Computed values

compound; space group; system; theory; remark; atomic volume [A^3/atom]; measured
RbCsPtC₂; P3m1, no. 156; -; DFT (LDA); -; 26; -
orthorhombic CZSiS; -; under biaxial strain of +1.5% in the (001) plane; DFT (r2SCAN); -; 18; unstrained Cu2ZnSiS4 (Pmn21): volume = 18.26 Å³/atom (296 K, diffraction)
Cd₃S₂Se; Pmn2₁, no. 31; -; DFT (PBEsol); -; 26; -
Hf₃VPt₄; I4mm, no. 107; -; PET-OMAD-S (machine-learned potential); -; 17; -
SnGe7Si4; P1; -; MACE-MPA-0 (machine-learned potential); -; 23; -
ZnAlGaSe₄; I4̄, no. 82; -; DFT (LDA); -; 23; -
SnTaNbO₆; Cm, no. 8; under biaxial strain of -0.5% in the (001) plane; Hartree-Fock; doubtful: the cell isn't fully relaxed; 17; -
rutile tin(IV) oxide; -; -2% [001] uniaxial strain; MACE-MPA-0 (machine-learned potential); -; 12; unstrained SnO2 (P42/mnm): volume = 11.91 Å³/atom (diffraction)
MgCdZn₂Se₄; P3m1, no. 156; -; r2SCAN+D3(BJ); -; 25; -
NbWV2Si4; Pmm2; -; DFT (PBEsol); -; 14; -
Li3SeF; Pm-3m; -; DFT (r2SCAN); -; 12; -
Pb2SnSeTe2; C2; -; AM05; -; 31; -
RuO₄ (ruthenium tetraoxide); C2/c, no. 15; at 6 GPa; r2SCAN+D3(BJ)-ATM+SOC; -; 12; -
In₄SSe₃Te₂; R3m, no. 160; -; HSE06+D3(BJ); -; 25; -
CdSb2; P-3m1; -; DFT (r2SCAN); -; 28; -
Al₃PAsSb; Cm, no. 8; -; DFT (PBEsol); -; 24; -